Calculated properties

We ran DFT-r2SCAN on FeB-type TiSi [Pnma] (+2% uniaxial strain along [001]) and found that its unit-cell parameter a is 6.479 Å, its unit-cell edge length b is 3.621 Å, its unit-cell parameter c is 5.091 Å, its density ρ is 4.224 g/cm³, its mean nearest-neighbour distance is 2.484 Å and its distance from silicon to the closest atom in its first coordination shell is 2.396 Å. When TiSi (Pnma) is measured, a = 6.55, b = 3.64, c = 4.99 Å (published cell of synthetic TiSi, on the paper's own axes). When unstrained TiSi (yeite, FeB type, Pnma) is measured, the density is 4.24 g/cm³ (single crystal, calculated from EBSD cell and empirical formula).